Heusler MgNi$_{2}$Sb
functional: DFT-r2SCAN
net moment: 0.00 μB per atom

LiGaSe2 (space group I-42d)
functional: DFT-HSE06
calculated band gap: 3.17 eV
observed: band gap 3.4 eV (powder, optical band gap)

Ni$_{3}$Se$_{8}$ (space group R$\bar{3}$)
functional: r2SCAN+rVV10
volume: 19.0 Å³ per atom

TiNb4C4 (space group C2/m)
functional: DFT-r2SCAN
density: 7.14 g/cm³
energy above competing phases: -16 meV/atom
cohesive energy: 7.53 eV/atom
states at Fermi level: 0.28 per eV per atom

SmTiO$_{3}$Cl (space group C2/m)
functional: DFT-r2SCAN
energy of formation: -3.38 eV per atom

NiAuIn (space group Imma), (101) surface, no spin
functional: DFT-r2SCAN
surface energy: 1.15 J/m²

HfRhGa$_{2}$ (space group Cmcm)
functional: DFT-r2SCAN
net moment: 0.00 μB per atom

Tl$_{2}$PbHfSe$_{4}$ (space group C2/c)
functional: r2SCAN+rVV10
energy of formation: -0.95 eV per atom